| Compound | Space group | Case | Theory | Result | lab value |
|---|---|---|---|---|---|
| BaIBr | #62 | - | r²SCAN+rVV10 | volume per atom 36.9 Å3/atom | - |
| IrAsP | #14 | - | DFT (r2SCAN) | formation energy -0.72 eV atom⁻¹ | - |
| Cs3NiO6 | #2 | - | DFT (r2SCAN) | volume per atom 23.0 Å3/atom | - |
| LaMg3Sb3 | R-3 | - | r²SCAN+rVV10 | volume per atom 30.8 Å3/atom | - |
| cesium barium strontium iodide (Cs2BaSrI6) | #146 | - | hybrid DFT (HSE06) | computed VBM–CBM gap 4.88 eV | - |
| KHPO3F | #14 | - | r²SCAN+rVV10 | magnetic moment per atom 0.00 μB/atom | - |
| NaSi2B12O5 | #12 | - | r²SCAN+rVV10 | mass density 2.70 g/cc; cohesive energy 6.30 eV atom⁻¹ | - |
| antifluorite Li2Te | - | - | hybrid DFT (HSE06) | computed VBM–CBM gap 3.18 eV | - |
| Rh-Ir-Zn compound Rh2IrZn5 | #62 | - | r²SCAN+rVV10 | mass density 11.28 g/cc; E_hull (compound itself excluded from the hull) 24 meV/atom; cohesive energy 3.82 eV atom⁻¹; density of states at the Fermi level 0.28 per eV per atom | - |
| KSiO4B | #150 | - | DFT (r2SCAN) | bulk modulus B 35 GPa | - |
| calcium nickel fluoride (CaNiF6) | #166 | - | DFT (r2SCAN) | mass density 3.94 g/cc; E_hull (compound itself excluded from the hull) 17 meV/atom; cohesive energy 4.17 eV atom⁻¹ | - |
| Y-Pt compound Y3Pt2 | #148 | - | DFT (r2SCAN) | magnetic moment per atom 0.00 μB/atom | - |
| lanthanum lead iodide (La10Pb5I2) | #8 | - | DFT (r2SCAN) | volume per atom 34.1 Å3/atom | - |
| potassium ruthenium phosphide (K3Ru4P5) | #63 | - | r²SCAN+rVV10 | computed VBM–CBM gap 0.00 eV | - |
| silver lead copper oxide (Ag4PbCu2O8) | #139 | - | DFT (r2SCAN) | magnetic moment per atom 0.00 μB/atom | - |
| rubidium lead fluoride (Rb2PbF6) | #225 | - | r²SCAN+rVV10 | formation energy -2.62 eV atom⁻¹ | - |
| Hf2BeAl3 | R-3m | - | DFT (r2SCAN) | formation energy -0.46 eV atom⁻¹ | - |
| gadolinium platinum beryllium silicide (GdPt2BeSi) | #107 | - | DFT (r2SCAN) | formation energy -1.01 eV atom⁻¹ | - |
| NaBC2O6 | #5 | - | hybrid DFT (HSE06) | computed minimum vertical gap between the valence and conduction bands 8.12 eV; mass density 2.06 g/cc; E_hull (compound itself excluded from the hull) -13 meV/atom | - |
| HgSrSiS4 | #82 | - | hybrid DFT (HSE06) | computed VBM–CBM gap 2.28 eV | - |
| AgAuTe4 | P2/c | - | DFT (r2SCAN) | volume per atom 29.5 Å3/atom | volume = 27.81 Å³/atom (diffraction) |
| rubidium yttrium mercury telluride (RbYHgTe3) | #63 | - | DFT (r2SCAN) | volume per atom 36.2 Å3/atom | - |
| Sb3AsTe3 | #160 | - | r²SCAN+rVV10 | formation energy -0.07 eV atom⁻¹ | - |
| zinc beryllium sulfide (Zn3BeS4) | #121 | - | r²SCAN+rVV10 | volume per atom 18.0 Å3/atom | - |
| LiBe2BO3F2 | #5 | - | DFT (r2SCAN) | computed VBM–CBM gap 6.33 eV | - |
| nickel uranium sulfide (Ni3US4) | #223 | NSP calculation | DFT (r2SCAN) | mass density 7.24 g/cc; cohesive energy 4.74 eV atom⁻¹; density of states at the Fermi level 1.042 per eV per atom | - |
| Fe2AgOF5 | #44 | element: Fe | r²SCAN+U+V (U and V by linear response) | highest r2SCAN+U+V on-site magnetic moment 3.89 μB | - |
| alpha-Ta5Si3 | #140 | - | DFT (r2SCAN) | computed VBM–CBM gap 0.00 eV | band gap = 0 eV (metallic, no gap) |
| scandium manganese germanide (ScMn6Ge6) | #191 | - | DFT (r2SCAN) | formation energy -0.29 eV atom⁻¹ | - |
| K3Al2H9 | P-3m1 | - | DFT (r2SCAN) | mass density 1.65 g/cc; E_hull (compound itself excluded from the hull) 27 meV/atom; cohesive energy 2.47 eV atom⁻¹ | - |
| tungsten iridium boride (W9Ir9B2) | #44 | - | DFT-PBE | mass density 19.73 g/cc; cohesive energy 7.97 eV atom⁻¹; density of states at the Fermi level 0.49 per eV per atom | - |
| BaGeO2Te | Pma2 | - | r²SCAN+rVV10 | formation energy -1.94 eV atom⁻¹ | - |